Calculated properties

Formula & Symmetry & Case & experiment & Method & Remark & Result \\
\hline
ZnTe & P6422 & +6.75% shear strain between [0001] and [1-100] & - & bond-order (force field) & doubtful: it relaxed to a cell whose proportions differ from the given one's by over 8% & total energy per atom referenced to zero strain 9.199 meV atom⁻¹; tangential stress 1.767 GPa \\
Zr$_{2}$HfSiO$_{8}$ & No. 121 & - & - & MS0 & - & E$_{form}$ -3.5 eV atom⁻¹ \\
SnPb$_{4}$Se$_{5}$ & No. 166 & - & - & DFT-HSE06 & - & computed electronic band gap 0.5 eV \\
MgZnO2 & P-4m2 & +1% biaxial strain in the (001) plane & - & PET-OMat-S (machine-learned potential) & - & atomic volume 12 A^3/atom \\
BiAlZnS & No. 160 & - & - & DFT-r2SCAN & - & density 5.349 g/cm³; mean nearest-neighbor separation 2.444 angstrom; length of lattice vector a 4.218 angstrom; length of lattice vector c 20.15 angstrom; ⟨d⟩ from the Bi site to its 4 NNs 2.653 angstrom \\
Nb3IrNi2 & P4/mmm & - & - & DFT-HSE06 & - & atomic volume 15 A^3/atom \\
Zn2HfO4 & Pbam & - & - & LAK & doubtful: it includes the strain energy of another functional's geometry & E$_{form}$ -2.6 eV atom⁻¹ \\
AgAu & Pmma & - & - & DFT-r2SCAN & without LO-TO splitting & highest phonon wavenumber at q = 0 (without LO–TO splitting) 154 cm^-1 \\
RuTi$_{2}$Si$_{2}$ & No. 71 & ε$_{biax}$ = +1.6% in the (001) plane & - & DFT-r2SCAN & - & d$_{max}$ from Ru to its first coordination shell 2.378 angstrom; (001) out-of-plane strain -0.917 % \\
Ni$_{3}$MgS$_{4}$ & No. 215 & - & - & MACE-MPA-0 (machine-learned potential) & - & B$_{0}$ 40 GPa \\
BaPtSn & P-6m2 & - & - & DFT (LDA) & - & E$_{form}$ -0.8 eV atom⁻¹ \\
CaInGe & C2/m & on the lattice of SrInGe & - & mBEEF & - & density of states within about 0.2 eV of the Fermi energy 0.271 states/eV per atom \\
NaSrCO3F & P-6m2 & - & - & DFT-r2SCAN & - & average electron effective mass 0.66 m_e \\
Ga$_{3}$K$_{3}$SeS$_{2}$Te$_{3}$ & No. 1 & - & - & HSE06+D3(BJ) & - & atomic volume 27 A^3/atom \\
ordered In$_{0.4}$Al$_{0.6}$P & No. 44 & - & - & DFT-r2SCAN & - & atomic volume 22 A^3/atom \\
IrW & No. 141 & - & IrW (Pmma): volume 14.78 Å³/atom (diffraction) & HISS & - & atomic volume 15 A^3/atom \\